Simulation summary

1. NiCoCrNbO6 (space group R-3): r²SCAN+rVV10 largest site-resolved magnetic moment 2.46 μ_B, volume magnetization μ0M 0.00 T, energy gain of the FM state over the most stable alternative spin configuration -58 meV per magnetic atom
2. tetragonal Sc2HfTaN4 (space group No. 123): DFT (r2SCAN) net spin moment 0.0 μ_B/atom
3. In12GeSi12Se35 (space group Cm): r²SCAN+rVV10 net spin moment 0.0 μ_B/atom
4. AcSBr (space group R-3m): r²SCAN+rVV10 bulk elastic modulus 46 GPa
5. trigonal Si8Sb3As8 (space group No. 147): hybrid DFT (HSE06) calculated smallest direct band-gap energy Eg,dir 0.71 eV, calculated band gap with SOC 0.63 eV
6. Hf5AgSn3 (space group P63/mcm), (10-10) surface, slab: large: DFT (r2SCAN) H2O adsorption energy using the regularized-restored SCAN (r²SCAN) functional -0.94 eV, NH3 adsorption energy using the regularized-restored SCAN (r²SCAN) functional -1.21 eV, E_ads(H2O) − E_ads(NH3) (r2SCAN) 0.27 eV
7. rhombohedral NaSc2ZrO2N2 (space group No. 166), spin polarization neglected: DFT (r2SCAN) ρ_calc 4.68 g/cc, cohesive energy of the solid 6.35 eV per atom, Fermi-level density of states 0.12 per eV per atom
8. hexagonal barium nickel trioxide (space group No. 194): DFT (r2SCAN) ρ_calc 6.49 g/cc, energy above the lowest-energy combination of other phases 134 meV atom⁻¹, cohesive energy of the solid 4.87 eV per atom
9. trigonal Ru2B (space group No. 164), (01-11)-oriented surface: DFT (r2SCAN) surface formation energy 1.6 J m-2
10. hexagonal ScCuSb (space group No. 186), (10-13)-oriented surface: DFT-PBEsol surface formation energy 1.2 J m-2
11. triclinic Fe2NiRhAs8 (space group No. 2): DFT (r2SCAN) largest site-resolved magnetic moment 1.25 μ_B, volume magnetization μ0M 0.00 T, absolute value of the spin polarization at EF 0.00 %, energy gain of the FM state over the most stable alternative spin configuration -25 meV per magnetic atom
12. cubic neodymium zirconium oxide (space group No. 227): DFT (r2SCAN) bulk elastic modulus 176 GPa [experimental value: bulk modulus 145 GPa (powder, high-pressure X-ray diffraction)]